DFT results

1. Cd$_{5}$ZnSTe$_{5}$ (#25), point defect $\mathrm{V_{Cd}}$ (q = 0) (site 3 of 5), supercell of 24 atoms: DD-PBE0+SOC calculated widest gap near the Fermi level 1.254 eV, calculated gap between filled and empty levels 1.254 eV
2. Y3Sc4N7 (R-3m): DFT-HSE06 calculated widest gap near the Fermi level 0.884 eV, calculated gap between filled and empty levels 0.884 eV
3. BiTeO$_{4}$ (#1): OFR2 calculated widest gap near the Fermi level 2.635 eV, calculated gap between filled and empty levels 2.635 eV
4. Ge$_{5}$Si (#4): PBE0 calculated widest gap near the Fermi level 1.190 eV, calculated gap between filled and empty levels 1.190 eV
5. strontium calcium gallium oxide (SrCaGa$_{4}$O$_{8}$) (#44), point defect $\mathrm{F_{i}}$ (q = 0), supercell of 28 atoms: DFT-HSE06 calculated widest gap near the Fermi level 2.336 eV, calculated gap between filled and empty levels 2.316 eV, net spin moment of the cell 1 μB, largest spin moment on one atom 0.826 μB
6. Cd$_{2}$Si$_{2}$PAs$_{3}$ (#5), point defect $\mathrm{S_{P}}$, 1 out of 4: DFT-HSE06 calculated widest gap near the Fermi level 1.285 eV, calculated gap between filled and empty levels 0.000 eV
7. calcium tin oxide (#148), point defect $\mathrm{Te_{Sn}}$, 1 out of 6: r²SCAN+rVV10 calculated widest gap near the Fermi level 1.945 eV, calculated gap between filled and empty levels 1.945 eV; vs measured: undoped CaSnO3 (R-3): band gap = 4.4 eV (powder, optical absorption)
8. Tl₂LaRbBr₆ (R3): DFT-HSE06 calculated widest gap near the Fermi level 4.849 eV, calculated gap between filled and empty levels 4.849 eV
9. scandium sesquisulfide (#70): HISS calculated widest gap near the Fermi level 2.471 eV, calculated gap between filled and empty levels 2.471 eV; vs measured: band gap = 2.8 eV
10. cesium potassium bromide (CsK$_{2}$Br$_{3}$) (#164), point defect $\mathrm{V_{Br}}$ (q = 0) (next to 3 Cs and 3 K), supercell of 24 atoms: evGW0@r²SCAN calculated widest gap near the Fermi level 4.264 eV, calculated gap between filled and empty levels 2.007 eV
11. MgCd$_{2}$STe$_{2}$ (#156): DFT (LDA) calculated widest gap near the Fermi level 0.305 eV, calculated gap between filled and empty levels 0.305 eV
12. Rb$_{2}$TeBr$_{4}$I$_{2}$ (#87), point defect $\mathrm{V_{I}}$ (q = 0), supercell of 36 atoms: DFT-HSE06 calculated widest gap near the Fermi level 1.360 eV, calculated gap between filled and empty levels 1.360 eV, net spin moment of the cell 1 μB, largest spin moment on one atom 0.344 μB
13. WMo$_{3}$Se$_{7}$Te (#6), point defect $\mathrm{H_{i}}$ (q = 0), supercell of 24 atoms: r²SCAN+D3(BJ) calculated widest gap near the Fermi level 0.680 eV, calculated gap between filled and empty levels 0.000 eV
14. Na$_{2}$MnTeO$_{6}$ (#146), vanadium-on-Mn substitution, 1 out of 4: DFT-HSE06 (remark: doubtful) calculated widest gap near the Fermi level 3.073 eV
15. zirconium titanium tin sulfide (ZrTi$_{2}$Sn$_{2}$S$_{10}$) (#156): HSE06+D3(BJ) calculated widest gap near the Fermi level 1.224 eV, calculated gap between filled and empty levels 1.224 eV
16. Ga$_{2}$Al$_{2}$NP$_{3}$ (#160): DFT-r2SCAN calculated widest gap near the Fermi level 0.422 eV, calculated gap between filled and empty levels 0.422 eV
17. strontium stannate (#74), point defect $\mathrm{Si_{Sn}}$, dopant: Si, 25%: DFT-HSE06 calculated widest gap near the Fermi level 3.464 eV, calculated gap between filled and empty levels 3.464 eV; vs measured: undoped SrSnO3 (Pnma): band gap = 4.0 eV (approximate value)
18. m-zirconium dioxide: r²SCAN+D3(BJ)-ATM calculated widest gap near the Fermi level 4.162 eV, calculated gap between filled and empty levels 4.162 eV; vs measured: band gap = 5.5 eV
19. thortveitite (scandium disilicate), point defect $\mathrm{Re_{Sc}}$, 1 out of 8: DFT-HSE06 calculated widest gap near the Fermi level 2.680 eV, calculated gap between filled and empty levels 2.342 eV, net spin moment of the cell 2 μB
20. HfO2 (Pca21), Y substituting for Hf, 6.25% Y: DD-r²SCANH calculated widest gap near the Fermi level 6.086 eV, calculated gap between filled and empty levels 0.000 eV, net spin moment of the cell 1 μB, largest spin moment on one atom 0.134 μB; vs measured: undoped HfO2 (phase not stated): band gap = 5.5 eV (bulk)
21. high-pressure clinoenstatite (magnesium metasilicate): LAK calculated widest gap near the Fermi level 5.796 eV, calculated gap between filled and empty levels 5.796 eV; vs measured: MgSiO3 (enstatite, Pbca): band gap = 8.8 eV (300 K, normal-incidence specular reflectance)
22. double perovskite strontium aluminum tantalate, point defect $\mathrm{Zn_{Ta}}$, 1 out of 4: DFT-r2SCAN calculated widest gap near the Fermi level 4.020 eV, calculated gap between filled and empty levels 0.000 eV
23. Sb$_{2}$Se$_{2}$Te (#166), point defect $\mathrm{Ni_{Sb}}$, 1 out of 26: DFT-r2SCAN (remark: doubtful: the moment doesn't fit the electron count, so bands are partly filled on this k-mesh) calculated widest gap near the Fermi level 0.608 eV, calculated gap between filled and empty levels 0.000 eV
24. Ga$_{4}$AlAsSb$_{4}$ (#44): DD-RSH-CAM calculated widest gap near the Fermi level 0.884 eV, calculated gap between filled and empty levels 0.884 eV